First-principles data

LaPd$_{2}$ (P$\bar{6}$2m, hexagonal)
functional: DFT (r2SCAN)
shear modulus G: 19 GPa
E-modulus: 52 GPa

AgTaMoS$_{4}$ (P2/m, monoclinic)
functional: r2SCAN+rVV10
density: 6.62 g/cm^3
energy above the convex hull of competing phases: 15 meV per atom
E$_{coh}$ per atom: 5.19 eV per atom

LuMg$_{2}$SbO$_{6}$ (R$\bar{3}$, rhombohedral)
functional: DFT (r2SCAN)
volume per atom: 12.2 Å^3/atom

BaPt$_{5}$ (P6/mmm, hexagonal), neutral missing Pt atom (VPt), Pt-rich
functional: DFT (r2SCAN)
ΔE$_{f}$: 0.95 eV

CuBa10B5N12(100) slab (P4/mmm, #123)
functional: DFT (r2SCAN)
remark: may be polar
surface energy γ: 0.61 J m-2

Mg$_{2}$Ge$_{3}$O$_{8}$ (R$\bar{3}$m, rhombohedral)
functional: hybrid DFT (HSE06)
volume per atom: 10.2 Å^3/atom

Hf6Ge11 (P1)
functional: DFT (r2SCAN)
calculated energy band gap: 0.00 eV

Rh$_{4}$PdCu$_{4}$Zn$_{7}$Ge$_{2}$ (P4/mmm, tetragonal)
functional: r2SCAN+rVV10
compression modulus: 169 GPa

Li$_{2}$Sr$_{4}$BiAsTe$_{2}$ (Pmmn, orthorhombic)
functional: r2SCAN+rVV10
density: 4.91 g/cm^3
energy above the convex hull of competing phases: 22 meV per atom
E$_{coh}$ per atom: 3.63 eV per atom

Ba2CuP (P63/mmc)
functional: r2SCAN+rVV10
volume per atom: 32.9 Å^3/atom

CaNd$_{2}$Ga$_{2}$O$_{7}$ (Cmc2$_{1}$, orthorhombic)
functional: DFT (r2SCAN)
compression modulus: 167 GPa

TlHg$_{3}$TiTa$_{3}$O$_{14}$ (R$\bar{3}$m, rhombohedral)
functional: r2SCAN+rVV10
density: 9.66 g/cm^3
energy above the convex hull of competing phases: 29 meV per atom
E$_{coh}$ per atom: 5.56 eV per atom

PbTeSe$_{3}$ (R3c, rhombohedral)
functional: r2SCAN+rVV10
total magnetic moment per atom: 0.00 Bohr magnetons per atom

Mo4CdSnB4 (I-42m)
functional: DFT (r2SCAN)
volume per atom: 13.1 Å^3/atom

ordered Hf$_{0.75}$Zr$_{0.25}$O$_{2}$ ($\bar{1}$ 1 1) surface (P1, triclinic)
functional: DFT (r2SCAN)
surface energy γ: 1.25 J m-2

V$_{5}$S$_{8}$ (pentavanadium octasulfide) (C2/m, monoclinic)
functional: DFT (r2SCAN)
shear modulus G: 37 GPa
E-modulus: 90 GPa

La$_{2}$Nd$_{4}$SiTe$_{5}$ (P$\bar{3}$m1, trigonal)
functional: rev-vdW-DF2
formation energy per atom: -1.37 eV per atom

ordered Ga$_{0.5}$Al$_{1.5}$O$_{3}$ (R$\bar{3}$c, rhombohedral)
functional: PBE0
calculated energy band gap: 7.70 eV
experimental value: Ga0.5Al1.5O3 (alloy, R-3c): band gap 7.88 eV (film, XPS energy-loss onset)

NdThTaSiO8 (C2)
functional: DFT (r2SCAN)
remark: without LO-TO splitting
highest-frequency Γ mode without LO–TO splitting: 863 cm⁻¹

Co$_{4}$PdGa$_{2}$Al$_{3}$ (P4/mmm, tetragonal)
functional: DFT (r2SCAN)
volume per atom: 12.1 Å^3/atom

Mg$_{3}$SnTe$_{2}$I$_{4}$ (R$\bar{3}$m, rhombohedral)
functional: G0W0 from r2SCAN (with r2SCAN's spin-orbit coupling added)
calculated direct QP gap (G₀W₀+SOC): 2.33 eV
calculated energy difference between the lowest direct and fundamental quasiparticle gaps (G₀W₀ including spin–orbit coupling): 0.86 eV

MgNi$_{2}$O$_{3}$ (Immm, orthorhombic)
functional: r2SCAN+U
total magnetic moment per atom: 0.00 Bohr magnetons per atom

Zr$_{4}$Te$_{8}$F (P3m1, trigonal)
functional: DFT (r2SCAN)
volume per atom: 30.7 Å^3/atom

Rb4Sr2Ta3NbO14 (Amm2)
functional: DFT (r2SCAN)
volume per atom: 15.1 Å^3/atom